Computed values

| compound | space group | functional | bulk modulus [GPa] | expt. |
|---|---|---|---|---|
| CaAlCrO4 | Pnma, no. 62 | DFT (r2SCAN) | 201 | - |
| Sc2Sn3Br12 | P21/m | DFT (r2SCAN) | 9 | - |
| CuAu-ordered copper aluminum disulfide | - | r²SCAN+rVV10 | 93 | CuAlS2 (I-42d): bulk modulus = 99 GPa (300 K, X-ray diffraction under pressure) |
| Dy3Sc2Ga3O12 | P1 | DFT (r2SCAN) | 197 | - |